| Formula | Symmetry | System | Functional | Remark | Result | experiment |
|---|---|---|---|---|---|---|
| VSn3Se5Te3 | P3m1 | - | optB88-vdW | - | N(E) within ~0.4 eV of E_F 0.562 states/eV per atom; spin polarisation near the Fermi level 35.04 %; maximum site-projected spin moment 1.849 μ_B | - |
| C49 zirconium disilicide | - | - | HSE06 | - | Debye temperature from elastic wave velocities 603.8 K | Debye temperature 678 K |
| Cs2PbTe2 | Ibam | - | PET-OMAD-S+D3(BJ) (machine-learned potential) | - | atomic volume 45.8 Å^3/atom | - |
| CH7N7O4 | Pc | at 1.5 GPa | r²SCAN+D3(BJ) | - | atomic volume 8.4 Å^3/atom | CH7N7O4 (Pc) at ambient pressure: volume 9.59 Å³/atom (293 K, diffraction) |
| SrMoS4 | I4_1/amd | +4.5% biaxial strain in the (001) plane, other dimensions held | HSE06 | - | theoretical band gap 2.03 eV | - |
| Rh2CuNiAl2 | Cmcm | - | r2SCAN | - | atomic volume 15.3 Å^3/atom | - |
| WTeO6 | P3 | - | LDA | - | direction-averaged hole mass m_h (harmonic mean) 6.023 m_0 | - |
| Co2S | Cmcm | +4.5% shear strain between [001] and [100] | r²SCAN+D3(BJ) | - | theoretical band gap 0.00 eV | - |
| VCu8 | I4/mmm | - | PBEsol | not the ground state | atomic volume 11.7 Å^3/atom | - |
| Hf3TiBi2As2 | P-3m1 | P-3m1 order with 50% unlike pairs | HSE06 | - | theoretical band gap 0.00 eV | - |
| Ca4Sb2S | I-42d | +0.5% biaxial strain in the (001) plane | r2SCAN | - | atomic volume 28.7 Å^3/atom | - |
| Sn7Ge5 | Cm | - | optB86b-vdW | doubtful: it includes the strain energy of another functional's geometry | ΔH_f 0.09 eV/atom | - |
| Sr2Co3O5 | Cmmm | - | PBEsol | doubtful | atomic volume 12.6 Å^3/atom | - |
| Ru4CoAl5 | P4/mmm | on the lattice of Cu4CoAl5 | PBEsol+DMFT | - | largest paramagnetic-state d-shell local moment at long times 0.154 μ_B; largest instantaneous d-shell magnetic moment 1.387 μ_B; m*/m_band 1.216 | - |
| Na2ScSbS4 | P2/m | - | PET-OMat-S (machine-learned potential) | - | B_0 46 GPa | - |
| In4NAs3 | P3m1 | +3% uniaxial strain along [0001] | GFN1-xTB (tight binding) | - | atomic volume 25.0 Å^3/atom | - |
| Ac2SeTeBr2 | P-3m1 | - | TASK | - | theoretical smallest direct gap 1.866 eV | - |
| K2CdSiSe4 | I-42m | - | PBEsol | - | direction-averaged hole mass m_h (harmonic mean) 1.217 m_0 | - |
| manganese sulphate | Cmcm | -2.4% biaxial strain in the (001) plane | SCAN | - | magnetization M 0.83 Bohr magnetons per atom | - |
| Pb2CdSnTe4 | Cmmm | - | PET-OMat-S (machine-learned potential) | - | atomic volume 33.3 Å^3/atom | - |
| TiCo6Ge6 | P6/mmm | - | r2SCAN | - | a 4.988 Å; cell parameter along the c axis 7.604 Å; calculated density 8.487 g/cm^3; average nearest-neighbor distance 2.417 Å | - |
| Nb6MoPd | Cmmm | at 3 GPa | PBEsol | - | N(E) within ~0.2 eV of E_F 0.782 states/eV per atom | - |
| Ca2CuO3 | Immm | - | PBEsol+U | - | N(E) within ~0.2 eV of E_F 0.117 states/eV per atom | - |
| Ag2In2GaSn3 | C222 | +2% biaxial strain in the (100) plane, other dimensions held | PET-OMat-S (machine-learned potential) | doubtful: it relaxed to a cell whose proportions differ from the given one's by over 8% | strain-induced change in total energy 5.080 meV atom⁻¹; direction-averaged in-plane stress σ_ip (positive for tension) 1.645 GPa | - |